- tetragonal NbW₇ (P4/mmm): r²SCAN V/N 16 Å^3/atom
- rhombohedral Na₃TaSeTe₃ (R3m): PET-OMat-S (machine-learned potential) V/N 32 Å^3/atom
- C5H5FBrN (P21/m), at 6 GPa: r2SCAN+D3(BJ) V/N 9 Å^3/atom
- A15 Nb₃Pt (Pm-3n): HSE12s V/N 17 Å^3/atom [lab value: volume = 17.16 Å³/atom (diffraction)]
- orthorhombic Ba₂C₃ (Pnnm): revTPSS V/N 23 Å^3/atom
- rhombohedral Mg₄Zn₃O₇ (R-3m), -3% biaxial strain parallel to (0001): r²SCAN V/N 9 Å^3/atom
- monoclinic MoIr₃Pt₂ (C2/m): HSE V/N 14 Å^3/atom
- hexagonal mercury sulfide (P6₃/mmc): rev-vdW-DF2 V/N 22 Å^3/atom [lab value: HgS (F-43m): volume = 25.05 Å³/atom (diffraction)]
- Cd2PbSiAs4 (I-42m): PET-OMat-S (machine-learned potential) V/N 28 Å^3/atom
- rhombohedral AgI₃ (R-3m): MS0 V/N 40 Å^3/atom
- rhombohedral cadmium telluride (R3m): r2SCAN+D4 V/N 35 Å^3/atom [lab value: CdTe (F-43m): volume = 34.01 Å³/atom (diffraction)]
- cubic Cs₂LiNF₆ (Fm-3m), P = 9 GPa: PET-OMat-S (machine-learned potential) V/N 13 Å^3/atom
- tetragonal TaCo₆Cu (P4/mmm): GGA-PBEsol V/N 11 Å^3/atom
- tetragonal Sn₆Si₃C (I-4m2): GGA-PBEsol V/N 26 Å^3/atom
- tetragonal MnPtCu₂ (P4/mmm), P = 10 GPa: r²SCAN V/N 13 Å^3/atom
- orthorhombic Cu₂SnTe₃ (Imm2), +1% biaxial strain parallel to (010): HISS V/N 29 Å^3/atom
- SnGeSeTe (Pm), +3% biaxial strain in the (001) plane: rev-vdW-DF2 V/N 29 Å^3/atom
- double perovskite Ba₂CoWO₆: PET-OMat-S (machine-learned potential) V/N 14 Å^3/atom [lab value: volume = 13.30 Å³/atom (diffraction)]
- Ti4TaGe5 (P4/mmm): DFT-LDA V/N 15 Å^3/atom
- trigonal Hg₂CdSeTe₂ (P3m1): r²SCAN V/N 33 Å^3/atom
- triclinic Y₂TaNbO₈ (P-1): MACE-MPA-0 (machine-learned potential) V/N 13 Å^3/atom
- triclinic selenium dioxide (P1): rev-vdW-DF2 V/N 16 Å^3/atom [lab value: SeO2 (P42/mbc): volume = 14.58 Å³/atom (139 K, diffraction)]
- monoclinic Mg₂MnIBr₅ (Cm), magnetic moments reversed on every other (010) plane: rVV10 V/N 28 Å^3/atom
- orthorhombic Hf₂Pt₃Ni₃ (Pmmm): r²SCAN V/N 14 Å^3/atom
- hexagonal WAu₂ (P6/mmm): r²SCAN V/N 17 Å^3/atom
- tetragonal niobium arsenide (I4₁md): rSCAN V/N 17 Å^3/atom [lab value: volume = 17.39 Å³/atom (diffraction)]
- monoclinic Sr₃Zn₄Si₂ (C2/m), +2.25% biaxial strain parallel to (001): DFT-LDA V/N 23 Å^3/atom
- rhombohedral In₅N₃Sb₂ (R3m): MACE-MPA-0 (machine-learned potential) V/N 22 Å^3/atom
- trigonal CaYLi₂Ga₂ (P-3m1): r²SCAN V/N 22 Å^3/atom
- tetragonal TaPt₇ (I4/mmm): PET-OMat-S (machine-learned potential) V/N 16 Å^3/atom
- ZrFe5B2 (Immm): GGA-PBEsol V/N 11 Å^3/atom
- Ge2Al2S5 (P-3m1): r2SCAN+rVV10 V/N 19 Å^3/atom